Calculations on hexagonal Fe₂P with r²SCAN+D3 yield an isotropic shear modulus of 123 GPa, a tensile modulus (isotropic) of 314 GPa, a Poisson's ratio (polycrystalline average) of 0.279, a c11 of 404 GPa, a c12 of 163 GPa and a c13 of 162 GPa. Calculations on antifluorite Mg₂Pb with RPBE yield an isotropic shear modulus of 21.4 GPa, a tensile modulus (isotropic) of 52.5 GPa, a Poisson's ratio (polycrystalline average) of 0.228, a c11 of 55.6 GPa, a c12 of 20.4 GPa and a c13 of 20.4 GPa. Experimentally, it has a shear modulus of 28.3 GPa, a Young's modulus of 68.2 GPa, a Poisson's ratio of 0.21, a C11 of 71.7 GPa and a C12 of 22.1 GPa. Calculations on akimotoite (MgSiO₃) with r²SCAN+D3 yield a c33 of 386 GPa, a c44 of 114 GPa and a c66 of 159 GPa. When it is measured, the C33 is 382 GPa (ilmenite structure, 298 K), the C44 is 106 GPa (ilmenite, single crystal) and the C66 is 152 GPa (ilmenite, single crystal). With r²SCAN+D4, we obtain for NaBrO₃ [P2₁3, #198] a c33 of 66.7 GPa, a c44 of 17.3 GPa and a c66 of 17.3 GPa. Measurements on NaBrO3 (P213) find a C44 of 15.05 GPa (single crystal). Calculations on Nb₂CAs MAX phase with DFT-LDA yield a formation energy from the elements of -0.75 eV/atom. Calculations on B1 BaSe with HSE06+D3 yield a length of lattice vector a of 6.524 angstrom. Measurements on BaSe (Fm-3m) find a = 6.633 Å (cubic). With GGA-PBEsol, we obtain for CsBi3Se5 [Pnma] a length of lattice vector a of 22.580 angstrom, a b-axis length of 4.142 angstrom and a c lattice constant of 12.355 angstrom. In the lab, CsBi3Se5 (Pnma) shows a = 22.74, b = 4.171, c = 12.472 Å (293 K, diffraction, on the paper's own axes). Calculations on Ce₃Pd₃Bi₄ [I-43d, #220] with r²SCAN yield a formation energy from the elements of -0.89 eV/atom. With DFT-LDA, we obtain for CeRu₂Si₂ [I4/mmm, #139] a net spin moment of 0.00 Bohr magnetons per atom. Calculations on rutile IrO₂ with HSEsol yield a spin moment at the Ir site of 0.40 μ_B. Calculations on skutterudite CoAs₃ [Im-3, #204] with vdW-DF-cx yield an isotropic shear modulus of 90.3 GPa, a tensile modulus (isotropic) of 219 GPa, a Poisson's ratio (polycrystalline average) of 0.211, a c11 of 266 GPa, a c12 of 56.1 GPa and a c13 of 56.1 GPa. With GGA-PBEsol, we obtain for K2Ca(CO3)2 [R-3m] a length of lattice vector a of 5.364 angstrom and a c lattice constant of 18.022 angstrom. As measured, it has a = 5.382, c = 18.156 Å (diffraction).